Calculated properties

Experiment gives CdSe (P63mc) an ionisation energy of 6.65 eV. Calculations on the (10-10) surface of wurtzite CdSe in P63mc (3.8 Å film) with HSE06+D3(BJ) yield an ionization energy of 6.19 eV.
Calculations on a neutral C vacancy (site 1 of 5) in TaSi₄C₅ in P3m1 (40 atoms per supercell, pure elements as reference) with GGA-PBE yield an energy of formation of 0.69 eV.
Experiment gives unstrained PtCoO2 (delafossite, R-3m) a = 2.82, c = 17.8 Å. Calculations on PtCoO₂ in R-3m (-2.25% biaxial strain in the (0001) plane, indexed on the ordered cell) with GGA-PBE yield a cell parameter a of 2.788 angstrom and a unit-cell parameter c of 18.11 angstrom.
Calculations on As-site Se (next to 4 Ga) in Ga₂AlPAs₂ in P3m1 (on 1 of 8 sublattice sites) with GGA-PBEsol (remark: doubtful: it includes the strain energy of another functional's geometry) yield a substitutional energy of 0.33 eV.
With GGA-PBE, we obtain for PrSbTe (100) in P4/nmm (4.4 Å thick) a surface energy per unit area of 0.45 J m⁻².
Calculations on Zr₂NbC₂N in P-3m1 with AM05 yield an average DOS within approximately ±0.2 eV of the Fermi level of 0.261 states/eV per atom.
As measured, SiO2 (amorphous) has an electron affinity of 0.9 eV (300 K, approximate). Calculations on the (100) surface of α-cristobalite SiO2 in P41212 (10.0 Å film) with DFT-LDA yield an EA of 5.65 eV.
Calculations on ordered Cs₂Sn₀.₅Ge₀.₅I₅.₅Cl₀.₅ in Cm with GGA-PBEsol yield a mixing energy relative to Cs₄SnGeCl₁₂ and Cs₄SnGeI₁₂ in the R-3m structure of 5.752 meV atom⁻¹.
Calculations on the (100) surface of WTiO4 in Imm2 (4.0 Å film) with GGA-PBEsol yield an ionization energy of 4.48 eV.
With MACE-MPA-0 (machine-learned potential), we obtain for Ni₃AgAl₆ in P-3m1 a C44 of 64.41 GPa, a highest Γ-point phonon frequency of the simulation cell of 409.2 cm-1, a mixing energy relative to Ag₂Al₃ and Ni₂Al₃ in the P-3m1 structure of 33.19 meV atom⁻¹, a Hill-averaged Poisson ratio of 0.266, a longitudinal wave velocity of the polycrystalline aggregate of 6.633 km/s and a polycrystalline shear wave velocity of 3.744 km/s.
Calculations on NaLi₅S₆ in Amm2 with GGA-PBEsol yield a V/N of 17.4 Å^3/atom.
With PW91, we obtain for Heusler TiCo2Sn in Fm-3m (remark: doubtful: the average over energy may be far from the value at the Fermi level itself, and can even change the other way) a spin polarisation in the vicinity of the Fermi level of 21.16 %.
Calculations on FeCl₂ (100) in P4₂/mnm (11.9 Å thick) with DFT-LDA (remark: not the ground state) yield an average DOS within approximately ±0.2 eV of the Fermi level of 1.068 states/eV per atom, a spin polarisation in the vicinity of the Fermi level of -100 % and a highest spin magnetic moment among all atomic sites of 3.550 μB.
With GGA-PBE, we obtain for Si₂CGe in P3m1 an average DOS within approximately ±0.2 eV of the Fermi level of 0.234 states/eV per atom.
Calculations on an atomically thin sheet of BiSb₃Se₃Te₃ with HSE06 hybrid DFT (remark: doubtful) yield an EA of 4.17 eV.
With r2SCAN meta-GGA, we obtain for L12 YIn₃ (111) (7.9 Å thick) (remark: doubtful) an average DOS within approximately ±0.2 eV of the Fermi level of 0.579 states/eV per atom.
With PET-OMat-S (machine-learned potential), we obtain for ordered Cd₀.₅Hg₀.₅S₀.₅Se₀.₅ in R3m a V/N of 28.4 Å^3/atom.
Calculations on Co₅ZnO₈ in F-43m with RPBE yield a magnetization M of 0.21 μB per atom.
Calculations on neutral antisite P on the Ti sublattice in a sheet of TiPBr (36-atom supercell) with r2SCAN meta-GGA (remark: doubtful) yield an EA of 4.67 eV.
With GGA-PBEsol, we obtain for PtSn₄ (110) in Ccce (8.5 Å thick) (remark: doubtful: it includes the strain energy of another functional's geometry) a surface energy per unit area of 0.69 J m⁻².
Calculations on Fe-site Co in ZnFe₂O₄ in I4₁/amd (on 1 of 8 sublattice sites) with GGA-PBE (remark: doubtful: the moment doesn't fit the electron count, so bands are partly filled on this k-mesh) yield a total spin magnetic moment of the cell of 4.588 μB and a highest spin magnetic moment among all atomic sites of 3.786 μB.
As measured, TiO2 (rutile, P42/mnm) has a mean surface energy of 2.2 J/m² (surface enthalpy). Calculations on rutile TiO₂ (100) in P4₂/mnm (13.9 Å thick) with r2SCAN meta-GGA (remark: doubtful: it includes the strain energy of another functional's geometry) yield a surface energy per unit area of 0.95 J m⁻².
Calculations on ZrCuSi₂ (100) in P4/nmm (7.4 Å thick) with WC yield a theoretical bandgap energy of 0.00 eV.
With GGA-PBEsol, we obtain for neutral interstitial H in ordered Ga₀.₇₅Al₀.₂₅N in P-43m (32 atoms per supercell, pure elements as reference) an energy of formation of 2.91 eV.